Within MACE-MPA-0 (machine-learned potential), ZnS2 [Pa-3] is found to have a volume per atom of 18.3 A^3/atom. Cd3Mg3SeS5 [P31m] was studied in LAK, where its volume per atom equals 25.2 A^3/atom. Within PBEsol, YScCu2 [P4/mmm] is found to have a volume per atom of 18.3 A^3/atom. Experiment gives LaCuO2 (R-3m) a volume of 18.10 Å³/atom (diffraction). delafossite LaCuO2 [R-3m] was studied in MACE-MPA-0+D3(BJ) (machine-learned potential), where its volume per atom equals 18.0 A^3/atom.